How well do first-principles methods describe K2NaGaAs2 (Ibam)?

Density. Calculations give 3.25 g/cm³ with r2SCAN meta-GGA, 3.31 g/cm³ with HSEsol, 3.26 g/cm³ with r2SCANh, 3.13 g/cm³ with DFT (PBE), 3.32 g/cm³ with r2SCAN+rVV10, 3.289 g/cm³ with DFT (PBEsol), 3.26 g/cm³ with rev-vdW-DF2 and 3.51 g/cm³ with HSE06+D3. In the lab it is 3.25 g/cm³ (X-ray density).

Volume. Calculations give 28.42 Å³/atom with PET-OMat-S (machine-learned potential), 26.79 Å³/atom with HSEsol, 26.47 Å³/atom with PET-MAD-S 1.6+D3(BJ) (machine-learned potential), 26.48 Å³/atom with r2SCAN+D3(BJ), 26.78 Å³/atom with r2SCAN+rVV10, 27.34 Å³/atom with r2SCAN meta-GGA, 28.33 Å³/atom with DFT (PBE), 27.27 Å³/atom with r2SCANh, 25.29 Å³/atom with HSE06+D3, 26.99 Å³/atom with DFT (PBEsol) and 27.27 Å³/atom with rev-vdW-DF2. In the lab it is 27.31 Å³/atom (diffraction).